DFT results

1. monoclinic PH5F4 [Cm, No. 8]: r²SCAN+D4 mean atomic volume 10.2 Å³ per atom
2. orthorhombic TlCaI3 [Pnma, No. 62]: r²SCAN+rVV10 mean atomic volume 38.7 Å³ per atom
3. hexagonal CaPtPb [P-62m, No. 189]: r²SCAN mean atomic volume 23.2 Å³ per atom
4. monoclinic RbV3O6 [P21/m, No. 11]: r²SCAN+U mean atomic volume 15.1 Å³ per atom
5. hexagonal BeAlB2 [P6mm, No. 183]: r²SCAN mean atomic volume 9.9 Å³ per atom
6. tetragonal CuPtO2 [I4122, No. 98]: r²SCAN mean atomic volume 11.8 Å³ per atom
7. orthorhombic calcium carbonate (CaCO3) [Pnma, No. 62]: GGA-PBE mean atomic volume 12.9 Å³ per atom [observed: volume 11.35 Å³/atom (diffraction)]
8. tetragonal Pt2SCl2 [I-4m2, No. 119], spin-unpolarized: GGA-PBE mean atomic volume 24.2 Å³ per atom
9. rhombohedral Ca2NI [R-3m, No. 166]: r²SCAN+rVV10 mean atomic volume 22.4 Å³ per atom
10. Pd2P2O7 [C2/m]: r²SCAN mean atomic volume 15.0 Å³ per atom
11. orthorhombic Cs3RbBiH [Cmc21, No. 36]: r²SCAN+rVV10 mean atomic volume 44.5 Å³ per atom
12. tetragonal LiMn4Sb3 [I-4m2, No. 119]: r²SCAN+rVV10 mean atomic volume 24.6 Å³ per atom